With WC, we obtain for MnAl6Pb2 in P-62m a density of states within about 0.2 eV of the Fermi energy of 0.360 states/eV per atom, a spin polarization P close to the Fermi level of -10.45 % and a largest local magnetic moment (spin contribution) of 0.642 μB.
With GW (G0W0 from PBEsol), we obtain for Rb2Si2Se5 in C2/c (-2.4% (001) biaxial strain) a calculated minimum vertical band gap of 3.840 eV.
Calculations on Na2IrF6 (sodium iridium fluoride) in P-31m (under an applied pressure of 5 GPa) with SOGGA yield a total magnetic moment per atom of 0.11 Bohr magnetons per atom.
With r²SCAN, we obtain for δ′-Ti2N (+2.4% strain along the [001] axis, no transverse cell relaxation) a calculated band gap of 0.00 eV.
With LDA, we obtain for CsRbH2Cl4 in I422 (under an applied pressure of 0.5 GPa) (remark: doubtful) a directional harmonic mean hole mass ⟨1/mh*⟩⁻¹ of 1.385 mₑ.
With r²SCAN, we obtain for the Mn-Ni-Ag compound MnNiAg6 in I4/mmm (under an applied pressure of 12 GPa) a density of states within about 0.4 eV of the Fermi energy of 0.439 states/eV per atom and a largest local magnetic moment (spin contribution) of 4.102 μB.
Calculations on the Ti-Ta compound Ti5Ta in P-62m (+2.4% strain along the [0001] axis, no transverse cell relaxation) with EAM (force field) yield a strain energy Es of 6.460 meV atom⁻¹ and a uniaxial stress (tension positive) of 4.657 GPa.
With MACE-MPA-0 (machine-learned potential), we obtain for Ga2AlB2As5 in Cm (+1% biaxial strain in the (010) plane, other dimensions held) a strain energy Es of 2.222 meV atom⁻¹ and a half-trace of the in-plane stress tensor (compression negative) of 1.783 GPa.
With PET-MAD-S 1.6 (machine-learned potential), we obtain for the Zr-Ru-Rh compound Zr6RuRh in I4/mmm a V/N of 20.4 A^3/atom.
Calculations on SrSn3Ti4O12 (strontium tin titanium oxide) in Amm2 (uniaxial [010] strain of -1%) with PET-OMat-S (machine-learned potential) yield a strain energy Es of 0.536 meV atom⁻¹ and a uniaxial stress (tension positive) of -1.178 GPa.
With GGA-PBEsol, we obtain for the Fe-Co-Pt-Ni compound Fe3CoPt4Ni4 in Pmm2 (strained +1.8% in shear between [001] and [100]) a density of states within about 0.4 eV of the Fermi energy of 0.912 states/eV per atom, a spin polarization P close to the Fermi level of -50.96 %, a largest local magnetic moment (spin contribution) of 2.975 μB, a strain energy Es of 1.763 meV atom⁻¹ and a stress in shear of 2.514 GPa.
With SevenNet-0 (machine-learned potential), we obtain for K2BaPtO4 (potassium barium platinum oxide) in I-4m2 (-2% (001) biaxial strain) a strain energy Es of 7.490 meV atom⁻¹ and a half-trace of the in-plane stress tensor (compression negative) of -3.338 GPa.
Calculations on BeMg2SeTe2 in Imm2 (+2.4% (010) biaxial strain) with HSEsol yield a calculated minimum vertical band gap of 2.591 eV and a median of the energy distribution of optical transitions of 5.982 eV.
With DD-r²SCANH, we obtain for Ta2O5 (tantalum oxide) in C2/m (+2.4% strain along the [001] axis, no transverse cell relaxation) a calculated minimum vertical band gap of 6.156 eV. Experimentally, unstrained Ta2O5 (Amm2) has a band gap of 4.0 eV (powder, diffuse reflectance).
With PET-OMat-S (machine-learned potential), we obtain for Sr2CaNAs in P4/mmm a lowest zone-center optical phonon frequency (negative if imaginary) of 28.33 cm-1.
With r²SCAN, we obtain for NiBi2O6 (nickel bismuth oxide) in P42/mnm (magnetic moments reversed on every other (001) plane) a total magnetic moment per atom of 0.00 Bohr magnetons per atom.